| Compound | Space group | Case | Functional | Calculated bandgap energy [eV] | experiment |
|---|---|---|---|---|---|
| BaScLiTe3 | P21/m, No. 11 | - | HSE06 | 1.3 | - |
| MoP2 | Cmc21, No. 36 | P = 12 GPa | HISS | 0.0 | MoP2 (orthorhombic Cmc21) at ambient pressure: band gap 0 eV (metallic, no gap) |
| ordered InP0.5As0.5 | P-3m1, No. 164 | - | r2SCAN | 0.0 | - |
| V2MoO8 | C2/m, No. 12 | - | HSE06 | 0.8 | - |
| MoVSSe3 | P3m1, No. 156 | - | LDA (VWN) | 0.0 | - |
| BaSn2O3 | C2/c, No. 15 | P = 1 GPa | mBEEF | 1.4 | - |
| Ir8Ni | I4/mmm, No. 139 | ε_[100] = +0.75%, uniaxial | HSE06 | 0.0 | - |
| MgO | R3m, No. 160 | - | HSE06 | 5.2 | MgO (magnesia, Fm-3m): band gap 7.8 eV |
| BaLaFe2O5 | P4/mmm, No. 123 | ferromagnetically ordered | MS-B86bl | 0.0 | - |
| Hf2Si2CGe3 | Cmm2 | - | HSE06 | 0.0 | - |
| PoBiBr | P3m1, No. 156 | ε_[11-20] = +1%, uniaxial | PBE0 | 1.7 | - |
| Ti2CrSi6 | C222, No. 21 | in the V2CrSi6 lattice | PBEsol | 0.0 | - |
| ordered In0.5Al0.5As0.5Sb0.5 | Pmc21, No. 26 | - | HSE06 | 0.9 | - |
| V4O5 | I4/m, No. 87 | - | PBEsol | 0.0 | - |
| LiZn2AlO4 | I-42m, No. 121 | - | PBEsol | 2.4 | - |
| Ca3N2 | C2/m, No. 12 | - | r2SCAN | 1.9 | Ca3N2 (α, anti-bixbyite, Ia-3): band gap 1.55 eV |